We ran revTPSS on monoclinic CrMoO6 (#11) and found that its calculated smallest direct gap is 1.731 eV. We ran B3LYP on w-BN (P63mc) (at 8 GPa) and found that its calculated smallest direct gap is 10.51 eV. Measurements on BN (hexagonal (layered), P63/mmc) find a smallest direct gap of 6.42 eV (film, 300 K, photocurrent excitation spectroscopy). We ran LDA on SiGe (Pm) and found that its calculated smallest direct gap is 0.393 eV. We ran HSE06@PBE on orthorhombic O6Pb2SnZr (#25) and found that its calculated smallest direct gap is 3.923 eV. When rhombohedral Al2LuO6Y (#155) is calculated with r2SCAN, the calculated smallest direct gap is 5.997 eV. We ran PBE on rhombohedral ordered CdSe0.5Te0.5 (#160) (-3% biaxial strain in the (0001) plane) (remark: doubtful: the gap is so narrow that the bands may be crossed or inverted) and found that its calculated smallest direct gap is 0.052 eV. We ran GW (G₀W₀@PBE) on Li3Bi (P63/mmc) (-2.4% uniaxial strain along [0001], other dimensions held) and found that its calculated smallest direct gap is 1.549 eV. We ran PBEsol on tetragonal BiO6Pb2Sc (#123) (remark: doubtful) and found that its calculated smallest direct gap is 0.186 eV. We ran HSE03 on monoclinic ordered Mg0.2Cd0.8O (#8) (+2% uniaxial strain along [010]) and found that its calculated smallest direct gap is 1.316 eV. We ran HSE06@PBE on hexagonal PbTe2Zn (#187) (at 1 GPa) and found that its calculated smallest direct gap is 0.886 eV. When Li2TaNbO6 (R3) (at 4.5 GPa) is calculated with PBEsol, the calculated smallest direct gap is 3.624 eV. We ran PBE on monoclinic BiLiO6TiZr (#8) and found that its calculated smallest direct gap is 3.219 eV. We ran GW (G₀W₀@PBE) on half-Heusler titanium cobalt antimonide (+2.4% biaxial strain in the (111) plane) and found that its calculated smallest direct gap is 1.889 eV. When tetragonal ordered CsPbCl1.5Br1.5 (#115) (-1% biaxial strain in the (001) plane) is calculated with HSE06@PBE, the calculated smallest direct gap is 2.076 eV. As measured, unstrained CsPbCl1.5Br1.5 (alloy, Pnma) has a band gap of 2.72 eV. We ran WC on α-calcium fluoride (at 2.5 GPa) and found that its calculated smallest direct gap is 7.725 eV. When CaF2 (fluorite, Fm-3m) at ambient pressure is measured, the smallest direct gap is 11.7 eV (single crystal, Γ15-Γ1 interband transition, above exciton peak, reflection spectra). We ran HSE06@PBE on SrAlGeH (P3m1) and found that its calculated smallest direct gap is 1.718 eV.